formula; symmetry; system; theory; remark; result; observed
Ga₃P₂As(010) surface; Imm2; 11.8-Å-thick slab; HSE06@PBE; -; ionization potential 5.53 eV; -
ordered TiPtSi₀.₅Ge₀.₅; P4̄m2; neutral Pt vacancy defect (VPt) (next to 4 Ge and 4 Ti), 24-atom supercell; HSE; -; "computed widest gap near the Fermi level 0.310 eV; computed gap between filled and empty levels 0.310 eV"; -
Nb5Si3; P63/mcm; neutral Nb vacancy (8-fold site), 32-atom cell, Nb-rich; GGA-PBE; -; formation energy 2.27 eV; -
ordered Hf₀.₂₅Zr₀.₅Ti₀.₂₅O₂; I4̄; -; SevenNet-0 (machine-learned potential); doubtful: the cell and its end members may not have kept one structure; energy of mixing from HfZrO4 and ZrTiO4 in the I41/a structure -0.610 meV/atom; -
GaAl4As5; Cm; (010) surface, 8.0 Å film; HSE06@PBE; -; electron affinity 3.86 eV; -
Mo₂TaW₃B₂P₂; Pm; -; PET-OMAD-S (machine-learned potential); -; volume 12.8 Å³ per atom; -
costibite cobalt sulfoantimonide; Pmn2₁; -; GGA-PBE; -; density of states within about 0.4 eV of the Fermi level 0.249 states/eV per atom; -
ordered Ba₀.₅Sr₀.₅TiO₃; Fm3̄m; -; GGA-PBE; -; volume 12.7 Å³ per atom; -
MoSSe; -; ultrathin sheet; HSE06@PBE; -; computed band gap 1.97 eV; -
ordered Na₀.₅Li₀.₅AlS₂(112̄0) surface; P3m1; 3.8-Å-thick slab; GGA-PBE; -; computed smallest direct gap 3.105 eV; -
ordered Sn₀.₂₅Ge₀.₇₅Se₀.₂₅S₀.₂₅Te₀.₅; Pm; -; SevenNet-l3i5 (machine-learned potential); -; volume 27.0 Å³ per atom; -
GaAl₅As₆; P31m; -; PET-OMAD-S (machine-learned potential); -; "highest zone-centre vibration of the computed cell 350.5 cm⁻¹; energy of mixing from GaAs and AlAs in the P63mc structure 1.957 meV/atom"; -
ordered Mg₀.₅Zn₀.₅O(112̄0) surface; P3m1; 8.2-Å-thick slab; HSE; -; ionization potential 6.79 eV; -
BaCaF4; R-3m; (11-20) surface, 6.3 Å film; CHGNet 0.3.0 (machine-learned potential); -; surface energy 0.40 J/m²; -
cubic strontium titanium trioxide; Pm3̄m; -; GGA-PBEsol; -; "shear modulus (Hill average) 116.8 GPa; Young's modulus (Hill average) 289.7 GPa; elastic constant C11 350.5 GPa; elastic constant C12 104.2 GPa; elastic constant C44 112.7 GPa; Poisson's ratio (Hill average) 0.241"; shear modulus 117 GPa (perovskite, isotropic aggregate), Young's modulus 285 GPa, C11 319 GPa (cubic perovskite, 298 K), C12 102.5 GPa (single crystal, 293 K, ultrasonic), C44 125 GPa (cubic perovskite, resonant ultrasound spectroscopy), Poisson's ratio 0.23
Sb₄SeS₃I₄; Pm; -; r²SCAN; -; hole mass (harmonic mean over directions) 0.806 m_e; -
Hf2GeSiO8; Pm; -; vdW-DF2; -; volume 11.4 Å³ per atom; -
InGa4AlP6; P3m1; Fe substituting for Ga (site 1 of 4), 1 in 12; r²SCAN; -; "lattice constant a 3.892 Å; lattice constant c 19.31 Å; mean distance from the doped site to its 4 nearest neighbours 2.341 Å; change in volume per atom 0.087 %"; -
ordered Zn₂Sn₀.₅Si₀.₅O₄; I4̄; neutral O vacancy defect (VO) (next to 1 Si), 28-atom supercell; GGA-PBEsol; -; largest shift of a host atom 0.804 Å; -
bcc molybdenum; -; substitutional W (WMo), 12.5% W-doped; GGA-PBE; -; density of states within about 0.4 eV of the Fermi level 0.648 states/eV per atom; -
Sn₈CuAu(100) surface; C222; 6.7-Å-thick slab; revPBE; -; density of states within about 0.2 eV of the Fermi level 0.385 states/eV per atom; -
CuZrSiAs; P4/nmm; Sn replacing As (SnAs), on 1 of 8 sublattice sites; GGA-PBE; -; density of states within about 0.4 eV of the Fermi level 0.222 states/eV per atom; -
ordered HfGe₀.₅Si₁.₅(100) surface; C2; 8.8-Å-thick slab; GGA-PBE; doubtful: it includes the strain energy of another functional's geometry; surface energy 1.66 J/m²; -
ordered Al₀.₇₅Ga₀.₂₅P₀.₈₇₅Sb₀.₁₂₅; Cm; -; PBE+D3(BJ); -; "hole mass (harmonic mean over directions) 0.298 m_e; energy of mixing from Ga8P7Sb and Al8P7Sb in the Cm structure 1.252 meV/atom"; -
Cu₂Ni; -; (111)-oriented slab, about 13 Å thick, with tantalum in place of the outermost copper; GGA-PBE; -; work function 3.93 eV; -
ordered In₀.₂₅Ga₀.₂₅Al₀.₅Sb(112̄0) surface; R3m; 8.8-Å-thick slab; GGA-PBE; -; computed band gap 0.71 eV; -
Ag₂GeS₃; Cmc2₁; -; RPBE; -; computed band gap 0.41 eV; optical gap 2.04 eV (extrapolated as for an indirect gap, at an unstated temperature, by diffuse reflectance, on a polycrystalline sample)
Ge₃C(100) surface; P4̄m2; 16.3-Å-thick slab; PET-OMat-S (machine-learned potential); -; surface energy 0.59 J/m²; -
lonsdaleite germanium(112̄0) surface; -; 10.0 Å slab, dangling bonds saturated with H; HSE; -; computed band gap 1.73 eV; -
InSbTe₃; R3m; ultrathin sheet, 1L; PBE+D3(BJ); doubtful; ionization potential 4.80 eV; -
Hf₃Ge₂(100) surface; P4/mbm; 3.6-Å-thick slab; MACE-MPA-0 (machine-learned potential); -; surface energy 2.04 J/m²; -
Ti8C5; R-3m; -; r²SCAN; -; "density 4.566 g/cm³; mean distance to the nearest neighbour 2.114 Å; lattice constant a 6.128 Å; lattice constant c 14.86 Å; mean distance from Ti to its 3 nearest neighbours 2.120 Å"; a = 6.115, c = 14.9 Å (trigonal ordered)